Experiment gives LaSb (NaCl type, Fm-3m) a band gap of 0 eV (a metal, no gap). With DFT (LDA), we obtain for lanthanum antimonide (LaSb) [P4/mmm] a theoretical energy gap of 0.0 eV.
With r2SCAN+D3(BJ), we obtain for a 2D slab of AsP3 [Pm] (number of layers: 3) a theoretical energy gap of 0.9 eV.
Calculations on the (110) CuGa5Ti4 surface [P4/m] (film thickness 17.5 Å) with r2SCAN+SOC yield a theoretical energy gap of 0.0 eV.
With r2SCAN+rVV10, we obtain for the (11-20) surface of CsScS2 [P63/mmc] (7.7 Å film) a theoretical energy gap of 2.5 eV.
Calculations on Ca3Zn11 [Immm] with SG4 yield a theoretical energy gap of 0.0 eV.
Experiment gives bulk Gd2O2S (P-3m1) an optical gap of 4.6 eV (roughly, at an unstated temperature). Calculations on the (11-20) hexagonal gadolinium oxysulfide surface (film thickness 5.7 Å) with HSE03 yield a theoretical energy gap of 2.6 eV.
With r2SCAN+rVV10, we obtain for MoNb2 [I4/mmm] a theoretical energy gap of 0.0 eV.
With DFT-HSE06, we obtain for CuPd8 [I4/mmm] a theoretical energy gap of 0.0 eV.
Calculations on the (100) ordered La2S0.5Se2.5 surface [Immm] (film thickness 8.6 Å) with DFT-PBEsol yield a theoretical energy gap of 1.5 eV.
Calculations on the (001) Rh3TiZr2 surface [Immm] (film thickness 7.3 Å) with DFT-r2SCAN yield a theoretical energy gap of 0.0 eV.
Calculations on a 2D slab of Se5Sn [C2/m] (1-layer slab) with TASK yield a theoretical energy gap of 1.2 eV.
Calculations on the (100) Au6BiSn3 surface [Cmc21] (film thickness 9.3 Å) with DFT-PBEsol yield a theoretical energy gap of 0.0 eV.
In the lab, Al4C3 (R-3m) shows a band gap of 3.0 eV (approximate value). With r2SCAN0, we obtain for aluminum carbide (Al4C3) [C2/m] a theoretical energy gap of 3.1 eV.
Calculations on the (100) BiInSn surface [I4mm] (film thickness 7.2 Å) with HSEsol yield a theoretical energy gap of 0.0 eV.
With DFT-PBEsol, we obtain for CaCd2O4Sn [Pmm2] a theoretical energy gap of 1.1 eV.
Calculations on Cr4AuGeC2 [P-6m2] with vdW-DF2 yield a theoretical energy gap of 0.0 eV.
With MS0, we obtain for a (110) film of LaY4Au5 (about 10 Å thick, with Ag for the outermost Au) a theoretical energy gap of 0.0 eV.
With DFT (LDA), we obtain for the (110) AuGeZn surface [F-43m] (film thickness 10.7 Å) a theoretical energy gap of 0.0 eV.
With HSEsol, we obtain for Al3Pd4Zr [R-3m] a theoretical energy gap of 0.0 eV.
Calculations on the (001) surface of Ir2Ni8Zn [C2/m] (10.9 Å film) with DFT-HSE06 yield a theoretical energy gap of 0.0 eV.
With BLYP, we obtain for the (100) surface of LaCoN3 [P-1] (16.2 Å film) a theoretical energy gap of 0.4 eV.
With DFT-PBEsol, we obtain for the (11-20) surface of La5NS4 [R-3m] (6.0 Å film) a theoretical energy gap of 0.0 eV.
Calculations on the (100) Co4Mn surface [I4/m] (film thickness 8.2 Å) with DFT-HSE06 yield a theoretical energy gap of 0.0 eV.
With HSE06+D3, we obtain for a 2D slab of PtSe8SnTi2 [C2/m] (1-layer slab) a theoretical energy gap of 0.6 eV.
With HISS, we obtain for the (001) AgSr8 surface [I4/mmm] (film thickness 6.6 Å) a theoretical energy gap of 0.0 eV.
With DFT-HSE06, we obtain for the (110) ordered In0.2Ga0.4Al0.4N surface [I4mm] (film thickness 4.3 Å) a theoretical energy gap of 1.7 eV.
When bulk TiAl (P4/mmm) is measured, the band gap is 0 eV (metallic, no gap). With PBEsol+DMFT, we obtain for the (001) surface of TiAl [I41/amd] (6.6 Å film) a theoretical energy gap of 0.0 eV.
Calculations on the (010) C4MoSi3 surface [Cm] (film thickness 4.6 Å) with DFT-HSE06 (remark: doubtful) yield a theoretical energy gap of 0.4 eV.
With DFT-HSE06, we obtain for the (001) Al2PdPt8 surface [C2/m] (film thickness 17.8 Å) a theoretical energy gap of 0.0 eV.
As measured, MoSe1.5Te0.5 (alloy, P63/mmc) has an optical gap of 1.42 eV (1 layer, photoluminescence peak). With rVV10, we obtain for a 2D slab of ordered MoSe1.5Te0.5 [Pm] (number of layers: 3) a theoretical energy gap of 0.0 eV.
Calculations on the (11-20) AuHfZn4 surface [P6/mmm] (film thickness 8.6 Å) with DFT-HSE06 yield a theoretical energy gap of 0.0 eV.
Calculations on the (11-20) O2SnV surface [R-3m] (film thickness 4.6 Å) with DFT-HSE06 yield a theoretical energy gap of 0.0 eV.